Simulation summary

Within PBEsol, BaScAg2Sb4 in #99 is found to have a volume of 26.3 Å³ per atom.
CuPt in P-6m2 was studied in WC, where its volume equals 13.5 Å³ per atom.
CdHgTe2 in #156 was studied in PBE, where its volume equals 37.2 Å³ per atom.
Within PBE, VNbC2 in P4/mmm is found to have a volume of 10.3 Å³ per atom.
fcc Pd (at 3 GPa) was studied in PBE, where its volume equals 15.2 Å³ per atom. Measurements on Pd (Fm-3m) at ambient pressure find a volume of 14.75 Å³/atom (diffraction).
RuB4 in #58 was studied in PBE, where its volume equals 8.2 Å³ per atom.
Within PET-OMAD-S (machine-learned potential), Ca3NiReSe7 in #107 is found to have a volume of 22.6 Å³ per atom.
Within r²SCAN, Ti2ZrMoC4 in #12 (+2.25% biaxial strain in the (001) plane) is found to have a volume of 11.2 Å³ per atom.
CdZnO2 in #156 (-1.5% biaxial strain in the (0001) plane) was studied in LDA, where its volume equals 13.2 Å³ per atom.
BaSrHfGeO6 in #216 was studied in r²SCAN, where its volume equals 12.7 Å³ per atom.
Within MACE-MPA-0 (machine-learned potential), MnWPAs in #156 (remark: not the ground state) is found to have a volume of 14.2 Å³ per atom.
ErZn5 in #191 (-0.5% uniaxial strain along [0001]) was studied in MACE-MPA-0 (machine-learned potential), where its volume equals 16.6 Å³ per atom. Experimentally, unstrained ErZn5 (P6/mmm) has a volume of 17.54 Å³/atom (diffraction).
TeCr3O8 in #6 was studied in PBE, where its volume equals 11.7 Å³ per atom.
Within PBE, BaSrRuTiO6 in P4/nmm is found to have a volume of 12.6 Å³ per atom.
Within r²SCAN, CuPt-ordered InAlP2 is found to have a volume of 23.0 Å³ per atom.
Within SCAN, FeCo2NiAl8 in #123 (at 4 GPa) is found to have a volume of 14.2 Å³ per atom.
Within PBEsol, HfSnSe4 in #8 is found to have a volume of 29.0 Å³ per atom.
NaSbTe2 in #166 (+2.4% uniaxial strain along [0001]) was studied in PBE+D3(BJ), where its volume equals 31.2 Å³ per atom.
Within PBE, δ-H3AlO3 (+1% biaxial strain in the (001) plane) is found to have a volume of 7.0 Å³ per atom. In the lab, unstrained H3AlO3 (P21/c) shows a volume of 7.39 Å³/atom (diffraction).
Within PBE, Mg2Mn2N in #123 (+0.5% uniaxial strain along [100]) (remark: not the ground state) is found to have a volume of 13.9 Å³ per atom.
hexagonal FeSe in P63/mmc was studied in PBE, where its volume equals 17.0 Å³ per atom. Experiment gives it a volume of 17.06 Å³/atom (diffraction).
Within PBEsol, HfZrTiN3 in #44 is found to have a volume of 10.9 Å³ per atom.
rhombohedral WS2 was studied in GFN1-xTB (tight binding), where its volume equals 16.9 Å³ per atom. Experiment gives it a volume of 17.74 Å³/atom (diffraction).
K2BaGeO4 in #82 (at 12 GPa) was studied in PBEsol, where its volume equals 15.5 Å³ per atom.